Simulation summary

According to DFT-r2SCAN, IrAl3 (P63/mmc) has a ρ of 7.42 g/cm3, an energy relative to competing phases of -15 meV atom⁻¹, a cohesion energy of 5.22 eV atom⁻¹ and a total density of states (TDOS) at E_F of 0.22 per eV per atom.
At the DFT-PBE level, orthorhombic TmPdGa (Pnma) shows a volume of 19 A^3/atom.
According to DFT-HSE06, rhombohedral RbBaCuC4 (R3m) has a heat of formation of 0.3 eV atom⁻¹.
Experiment gives K3MnO3 (P21/c) a volume of 18.13 Å³/atom (diffraction). At the DFT-r2SCAN level, triclinic K3MnO3 (P-1) shows a volume of 18 A^3/atom.
Experimentally, LuNi (Pnma) has a formation enthalpy of -0.49 eV per atom (give or take 0.023, by high-temperature direct synthesis calorimetry). At the DFT-r2SCAN level, LuNi (Pnma) shows a heat of formation of -0.5 eV atom⁻¹.
At the DFT-r2SCAN level, LiAl(CN2)2 (Pmma) shows a heat of formation of -0.6 eV atom⁻¹.
At the r2SCAN+rVV10 level, cubic Sr2Sn (Fm-3m) shows a modulus of rigidity of 18 GPa and an elastic modulus of 44 GPa.
At the HSEsol level, tetragonal Ag2PdBr6 (I4/m) shows a heat of formation of -0.3 eV atom⁻¹.
At the DFT-r2SCAN level, orthorhombic Ce2Pt (Pnma) shows a ρ of 9.75 g/cm3, an energy relative to competing phases of -5 meV atom⁻¹, a cohesion energy of 5.35 eV atom⁻¹ and a total density of states (TDOS) at E_F of 1.34 per eV per atom.
According to DFT-r2SCAN, tetragonal AgMo2O6 (P4/mmm) has a heat of formation of -1.8 eV atom⁻¹.
According to spin-polarised G0W0@HSE06, LiMnFe2O4 (P1) (start: HSE06) has a height of the lowest empty d state above the conduction band bottom from one-shot GW on top of HSE06 of 0.00 eV.
At the DFT-HSE06 level, CsTlO2 (R-3m) shows a calculated E_gap of 2.2 eV.